First-principles data

Calculations on Sr2ScSbO6 in C2/m, no. 12 with HSE06 yield a calculated minimum direct band gap of 5.682 eV. Calculations on ZnWO4 in P2/c (-2% uniaxial strain along [010]) with DD-RSH-CAM yield a calculated minimum direct band gap of 5.803 eV. Calculations on Y6MoO12 in R-3, no. 148 (under uniaxial strain of +1.5% in the [11-20] direction) with r2SCAN yield a calculated minimum direct band gap of 2.695 eV. Calculations on MgSe in R3m, no. 160 (under uniaxial strain of +3% in the [1-100] direction) with HSE06 yield a calculated minimum direct band gap of 3.511 eV. Measurements on unstrained MgSe (zinc blende, F-43m) find a band gap of 4.05 eV (300 K). Calculations on SrBrI in P4/nmm, no. 129 with evGW0@r2SCAN yield a calculated minimum direct band gap of 6.124 eV. In the lab, SrBrI (Pnma) shows an optical gap of 5.7 eV (78 K). With DD-r2SCANH, we obtain for FrAuS in Cmcm, no. 63 a calculated minimum direct band gap of 3.111 eV. Calculations on LiLaNI in R3m, no. 160 with MGGAC yield a calculated minimum direct band gap of 2.695 eV. Calculations on GeSi3 in P-3m1 with PBEsol yield a calculated minimum direct band gap of 0.615 eV. With SCAN, we obtain for Al5P3Sb2 in I-4m2, no. 119 a calculated minimum direct band gap of 1.185 eV. With r2SCAN, we obtain for Ca3Zr2TiN6 in C2/m, no. 12 a calculated minimum direct band gap of 1.373 eV. Calculations on LiO in P-62m, no. 189 (under 9 GPa pressure) with M11 yield a calculated minimum direct band gap of 11.22 eV. Experiment gives LiO (P63/mmc) at ambient pressure an optical gap of 3.0 eV (powder, 295 K, UV/Vis diffuse reflectance). Calculations on Sn3ZnO4 in Amm2, no. 38 (biaxial ε_∥ = -2%, (001) plane) with r2SCAN0 yield a calculated minimum direct band gap of 3.662 eV. With HISS, we obtain for MgCdZnTe3 in R3m a calculated minimum direct band gap of 2.289 eV. With r2SCAN, we obtain for NaTl3Br4 in Cmmm, no. 65 (under uniaxial strain of +3% in the [010] direction) a calculated minimum direct band gap of 2.468 eV. With LDA, we obtain for C in Fd-3m, no. 227 (under uniaxial strain of -1.2% in the [111] direction) a calculated minimum direct band gap of 5.490 eV. In experiments on unstrained C (diamond, Fd-3m), the smallest direct gap is 7.0 eV (approximate, optical spectrum threshold). Calculations on MgHg2Zn5S8 in P3m1, no. 156 with HSE06 yield a calculated minimum direct band gap of 1.721 eV. Calculations on MgAg2SnTe4 in I-42m with TASK yield a calculated minimum direct band gap of 0.824 eV. With HISS, we obtain for beta-SnTe a calculated minimum direct band gap of 0.357 eV. When it is measured, the band gap is 0.18 eV (rock salt). Calculations on BaZnOPo in P6_3mc, no. 186 with PBEsol+U yield a calculated minimum direct band gap of 1.245 eV. With HSE12s, we obtain for LaLiSTe in R-3m (+0.75% biaxial strain in the (10-10) plane) a calculated minimum direct band gap of 3.240 eV, an elastic strain energy of 0.655 meV atom⁻¹ and an average in-plane stress (tensile positive) of 0.501 GPa. With r2SCANh, we obtain for ZnTl2Se4 in I-4, no. 82 a calculated minimum direct band gap of 1.052 eV. With DD-r2SCANH, we obtain for CsYLuF7 in Amm2 a calculated minimum direct band gap of 12.11 eV. With HSE06, we obtain for FeSi-type RuSi in P2_13, no. 198 (under uniaxial strain of +1% in the [110] direction) a calculated minimum direct band gap of 0.860 eV, an elastic strain energy of 1.351 meV atom⁻¹ and an axial stress under uniaxial loading (tensile positive) of 3.350 GPa. As measured, unstrained RuSi (P213) has a band gap of 0.26 eV (electrical transport). Calculations on NaSbTe2 in R3m, no. 160 with r2SCAN yield a calculated minimum direct band gap of 1.270 eV. In experiments on NaSbTe2 (alloy, Fm-3m), the band gap is 0.47 eV. Calculations on ZnTe in P6_3mc, no. 186 with HSE06 yield a calculated minimum direct band gap of 2.243 eV. When ZnTe (F-43m) is measured, the band gap is 2.26 eV (298 K). With DD-RSH-CAM, we obtain for alpha-B in R-3m, no. 166 (under 10 GPa pressure) a calculated minimum direct band gap of 2.270 eV. As measured, B (amorphous) has a smallest direct gap of 1.38 eV (film, from spectral dependence of imaginary permittivity, optical constants). Calculations on ScAl5N6 in P31m, no. 157 (same cell size and shape as GaAl5N6) with B3LYP yield a calculated minimum direct band gap of 5.999 eV. Calculations on GaAlB2N4 in R3m (at 10 GPa) with HSE06 yield a calculated minimum direct band gap of 5.223 eV. Calculations on ScGaN2 in P4/nmm with LDA yield a calculated minimum direct band gap of 0.314 eV. With HSE06+D3(BJ), we obtain for BaBi2O4 in C2/m, no. 12 (biaxial ε_∥ = -1.2%, (100) plane) a calculated minimum direct band gap of 3.744 eV, an elastic strain energy of 1.483 meV atom⁻¹ and an average in-plane stress (tensile positive) of -1.117 GPa. Calculations on Ga7As6Sb in I-4m2 with HISS yield a calculated minimum direct band gap of 1.367 eV. Calculations on Ba2MgS2Cl2 in I4/mmm, no. 139 with HSE06 yield a calculated minimum direct band gap of 3.932 eV.